DFT results

DFT-HSE06 gives Ba3SSe2 (Immm, orthorhombic) a longest Se bond length in the first coordination shell of 3.321 angstrom.
PET-OMat-S (machine-learned potential) predicts that ZnAlGaSe2Te2 (C2, monoclinic) has a frequency of the lowest Γ-point optical mode (negative values denote imaginary frequencies) of 62.71 cm-1.
r2SCAN+rVV10 predicts that C2GeSi (R3m, rhombohedral) (at 2 GPa) has a cell parameter a of 2.883 angstrom, a lattice parameter c of 39.12 angstrom, a theoretical density of 4.414 g/cm^3, a mean nearest-neighbor separation of 1.842 angstrom, a smallest first-neighbour distance of carbon of 1.538 angstrom and a longest C bond length in the first coordination shell of 1.845 angstrom.
DFT-HSE06 gives VMo3S7Se (P3m1, trigonal) (in the unit cell of VSn3S7Se) a net magnetization of 0.4 μB/atom.
DFT-PBEsol gives BeZnTe2 (Pm, monoclinic) (remark: doubtful) an electron effective mass of 0.38 m_e.
r2SCAN+rVV10 predicts that Ba2MnNbO6 (Fm-3m, cubic) (magnetic ordering: ferromagnetic) has a net magnetization of 0.4 μB/atom.
HSE12 gives Mn2C (Pnnm, orthorhombic) (magnetic configuration: parallel) a mean density of states in a window of roughly ±0.4 eV centred on EF of 0.254 states/eV per atom, a near-EF spin polarization of -31.37 % and a maximum spin magnetic moment on a single atom of 2.717 Bohr magnetons.
DFT-HSE06 predicts that B11 TiAg (P4/nmm, tetragonal) (remark: doubtful: it includes the strain energy of another functional's geometry) has a formation energy per atom of 0.0 eV per atom. Experimentally, TiAg (P4/nmm) has a formation enthalpy of -3.199 kJ/mol (powder, direct synthesis calorimetry).
DFT-r2SCAN gives Na3TaF8 (C2/c) (at 8 GPa) a volume of 11 Å^3/atom. In the lab, Na3TaF8 (C2/c) at ambient pressure shows a volume of 12.28 Å³/atom (153 K, diffraction).
rev-vdW-DF2 gives Ge3SSe2Te3 (P3m1, trigonal) a formation energy per atom of 0.0 eV per atom.
DFT-HSE06 gives BaSrMgH6 (P3m1, trigonal) a volume of 13 Å^3/atom.
DFT-r2SCAN predicts that Mg3CdHf4Au6 (Pm, monoclinic) has a theoretical density of 12.26 g/cm^3, a mean nearest-neighbor separation of 2.758 angstrom, a cell parameter a of 7.999 angstrom, a b lattice parameter of 4.611 angstrom, a lattice parameter c of 8.093 angstrom and an interaxial angle β in the conventional cell of 109.2 °.